First-principles data

Within DFT (r2SCAN), ZnBe4O5 in P21 is found to have a V/N of 8 A^3/atom. Tl2VO8As in Amm2 was studied in r²SCAN+rVV10, where its V/N equals 14 A^3/atom. Bi4Ti3La in Fmmm was studied in r²SCAN+rVV10, where its V/N equals 24 A^3/atom. Within DFT (r2SCAN), Te20O41 in P1 is found to have a V/N of 16 A^3/atom. Within DFT (r2SCAN), Sn12GdSr3O15N in P3 is found to have a V/N of 19 A^3/atom. Within r²SCAN+rVV10, V3BiO9 in C2221 is found to have a V/N of 15 A^3/atom. Y3Ag2NaF12 in P3 was studied in DFT (r2SCAN), where its V/N equals 13 A^3/atom. CsAsS3 in C2/m was studied in r²SCAN+rVV10, where its V/N equals 31 A^3/atom. NiPb26S27 in R3m was studied in r²SCANh, where its V/N equals 26 A^3/atom. Within DFT (r2SCAN), Sr9Tl10O14 in C2/m is found to have a V/N of 21 A^3/atom. Within DFT (r2SCAN), V8Bi7CaO32 in P1 is found to have a V/N of 13 A^3/atom. RhInSn in Fmmm was studied in DFT (r2SCAN), where its V/N equals 20 A^3/atom. Within DFT (r2SCAN), AlB2-type CrB2 is found to have a V/N of 8 A^3/atom. Experimentally, it has a volume of 7.82 Å³/atom (diffraction). Within DFT (r2SCAN), CsSc4Ir12Zn2Ge2 in I4/mmm is found to have a V/N of 17 A^3/atom. CuZn2InSe4 in I-42m was studied in hybrid DFT (HSE06), where its V/N equals 24 A^3/atom. Within r²SCANh, La8Ti7TcSb8O48 in P312 is found to have a V/N of 14 A^3/atom.